Simulation summary

orthorhombic iron diarsenide (FeAs2) (Pnnm)
functional: MACE-MPA-0 (machine-learned potential)
remark: without LO-TO splitting
maximum zone-center phonon frequency (no LO-TO splitting): 267 cm⁻¹

RuSn2 (I4/mcm)
functional: HISS
density of states N(E) averaged over approximately EF ± 0.4 eV: 0.417 states/eV per atom

tetragonal scandium manganese silicide (ScMn2Si2) (I4/mmm), cell parameters taken from DyMn2Si2
functional: GGA-PBEsol
density of states N(E) averaged over approximately EF ± 0.2 eV: 0.594 states/eV per atom
DOS spin polarization near EF: -15.20 %
highest spin moment of any atom: 1.778 Bohr magnetons

rutile SnO2 (P42/mnm), -1.5% uniaxial strain along [110]
functional: r²SCAN
remark: without LO-TO splitting
maximum zone-center phonon frequency (no LO-TO splitting): 782 cm⁻¹
lab value: unstrained SnO2 (P42/mnm): highest zone-centre phonon = 781 cm⁻¹ (Raman)

tetragonal Zr-Ti-Cu compound Zr2TiCu (P4/mmm)
functional: PBEsol+DMFT
maximum dynamically screened moment of a d shell in the paramagnetic state: 0.100 Bohr magnetons
largest instantaneous d-shell magnetic moment: 1.636 Bohr magnetons
quasiparticle mass renormalisation: 1.046

triclinic As3 B4 Ga1 P1 Sb1 (P1), uniaxial strain ∥ [100]: -0.8%
functional: SevenNet-l3i5 (machine-learned potential)
ΔE vs. the undeformed cell: 0.351 meV atom⁻¹
uniaxial tensile stress (negative in compression): -0.899 GPa

tetragonal Zr-Pd-Au compound ZrPd2Au (I4/mmm)
functional: GGA-PBEsol
remark: without LO-TO splitting
maximum zone-center phonon frequency (no LO-TO splitting): 182 cm⁻¹

tetragonal magnesium lanthanum indium nitride (MgLa2InN) (P4/mmm)
functional: HSE
enthalpy of formation: -0.81 eV atom⁻¹

trigonal Cl6 Ge1 Sc1 Tl1 (P312)
functional: PET-MAD-S 1.6 (machine-learned potential)
Voigt–Reuss–Hill shear modulus: 4.92 GPa
Hill-averaged Young's modulus: 13.52 GPa
single-crystal elastic constant C11: 31.62 GPa
single-crystal elastic constant C12: 22.38 GPa
single-crystal elastic constant C13: 13.12 GPa
single-crystal elastic constant C33: 16.78 GPa

tetragonal Au-Sn-Bi compound Au3SnBi2 (I4/mmm)
functional: r²SCAN
enthalpy of formation: -0.01 eV atom⁻¹

ε1-Cu3Ge (Pmmn), -1.5% biaxial strain in the (001) plane
functional: r²SCAN
theoretical VBM–CBM gap: 0.00 eV

D03 Fe3Ge, +3% isotropic strain within the (110) plane
functional: GGA-PBEsol
remark: without LO-TO splitting
maximum zone-center phonon frequency (no LO-TO splitting): 272 cm⁻¹

trigonal magnesium mercury zinc telluride (Mg2HgZn3Te6) (P3m1)
functional: GGA-PBEsol
θD from the mean sound velocity: 184.8 K

tetragonal Mo-Pt-Zn compound MoPt3Zn2 (P4/mmm)
functional: HSE
remark: without LO-TO splitting
maximum zone-center phonon frequency (no LO-TO splitting): 233 cm⁻¹

rock-salt strontium oxide, +1.2% isotropic strain within the (110) plane
functional: PBEsol+D3
ΔE vs. the undeformed cell: 2.992 meV atom⁻¹
average of the two in-plane principal stresses (tension taken as positive): 2.365 GPa

trigonal Al1 Hg1 I1 S1 (P3m1)
functional: BEEF-vdW
lowest zone-center optical phonon frequency (negative if imaginary): 10.75 cm⁻¹

tetragonal silver copper aluminum selenide (AgCuAl2Se4) (I-42m)
functional: GGA-PBEsol
theoretical VBM–CBM gap: 0.55 eV

orthorhombic Cs2 Li1 Mn2 Na1 Te4 (C222)
functional: PET-OMat-S (machine-learned potential)
remark: not the ground state
Voigt–Reuss–Hill shear modulus: 9.25 GPa
Hill-averaged Young's modulus: 23.20 GPa
maximum zone-centre phonon frequency ω_max of the modelled cell: 321.7 cm⁻¹
mixing energy relative to CsLiMnTe2 and CsNaMnTe2 in the I-4m2 structure: -3.196 meV atom⁻¹
Poisson's ratio νH in the Hill approximation: 0.254
polycrystalline longitudinal sound velocity: 2.538 km s⁻¹

tetragonal Ta-Nb-Ni compound TaNbNi2 (P4/mmm)
functional: PET-OMat-S (machine-learned potential)
cell volume per atom: 14.3 Å3/atom

YOF (P21/c)
functional: r²SCAN
remark: without LO-TO splitting
maximum zone-center phonon frequency (no LO-TO splitting): 611 cm⁻¹

orthorhombic F6 N1 O2 Ru1 (Cmmm), at 6 gigapascals
functional: r2SCANh
total magnetic moment per atom: 0.30 μ_B/atom

ScCu2GaO4 (P-3m1)
functional: GGA-PBEsol
CBM effective mass: 0.47 m₀

tetragonal Ag1 Cu1 P1 S4 (I-4), -1.5% isotropic strain within the (001) plane
functional: AM05
density of states N(E) averaged over approximately EF ± 0.2 eV: 0.708 states/eV per atom

Al4C2SSe (I-4)
functional: r²SCAN
θD from the mean sound velocity: 624.5 K

monoclinic tantalum titanium carbide (TaTi3C2) (Pm)
functional: N12
enthalpy of formation: -0.65 eV atom⁻¹

tetragonal Zr-Rh-Pd-Al compound ZrRhPdAl (I-4m2)
functional: r²SCAN
ab-plane ρ × λ: 55.67 10⁻¹⁶ Ω m²
ρ0 × λ (∥ c): 29.23 10⁻¹⁶ Ω m²

CaAu3SnGe (P-6m2)
functional: GGA-PBEsol
remark: without LO-TO splitting
maximum zone-center phonon frequency (no LO-TO splitting): 176 cm⁻¹

cubic Zr-Ru-Sn compound ZrRu2Sn (Fm-3m), -1% isotropic strain within the (001) plane
functional: MACE-MPA-0 (machine-learned potential)
remark: without LO-TO splitting
maximum zone-center phonon frequency (no LO-TO splitting): 216 cm⁻¹

orthorhombic La-Au-Ga compound La2Au3Ga (Pmm2)
functional: PET-OMAD-S (machine-learned potential)
remark: doubtful: it relaxed to a cell whose proportions differ from the given one's by over 8%; without LO-TO splitting
maximum zone-center phonon frequency (no LO-TO splitting): 180 cm⁻¹

tetragonal indium gallium antimonide (InGaSb2) (P-4m2), strained +3.6% in shear between [110] and [001]
functional: r²SCAN
ΔE vs. the undeformed cell: 4.302 meV atom⁻¹
τ: 1.199 GPa

cubic rubidium palladium hydride (Rb2PdH6) (Fm-3m), at 3 gigapascals
functional: GGA-PBEsol
static dielectric constant: 5.2

trigonal C1 Ge4 Sn3 (P3m1), at 6 gigapascals
functional: SevenNet-0 (machine-learned potential)
remark: doubtful: it relaxed to a cell whose proportions differ from the given one's by over 8%
cell volume per atom: 22.1 Å3/atom